Computed values

[PW91] A15 Mo3Ga (space group Pm-3n): density of states within about 0.2 eV of the Fermi level = 0.476 states/eV per atom
[GGA-PBEsol] SnSi3C4 (space group #215) (remark: without LO-TO splitting): highest zone-center phonon frequency = 782 cm⁻¹
[HSE06@PBE] CsKH2F4 (space group #97), +2.4% biaxial strain in the (001) plane: calculated band gap = 8.65 eV
[GGA-PBEsol] SnHfS3 (space group #62), -3% uniaxial strain along [010]: volume = 22.6 Å³ per atom [lab value: unstrained SnHfS3 (Pnma): volume = 23.42 Å³/atom (diffraction)]
[GGA-PBEsol] Ge3Si (space group #186), -2.4% biaxial strain in the (0001) plane, other dimensions held (remark: without LO-TO splitting): highest zone-center phonon frequency = 420 cm⁻¹
[PBE+D3(BJ)] MoWS2Se2 (space group #156): density = 7.495 g/cm³, mean distance to the nearest neighbour = 2.458 Å, lattice constant a = 3.213 Å, lattice constant c = 24.88 Å, mean distance from the W site to its 6 nearest neighbours = 2.446 Å
[GGA-PBE] GeSi6C7 (space group R3m), on the lattice of SnSi6C7: mean electron effective mass = 0.43 electron masses
[GGA-PBEsol] BaSrFeH6 (space group #216): lowest optical phonon at the zone centre (negative if imaginary) = 117.2 cm⁻¹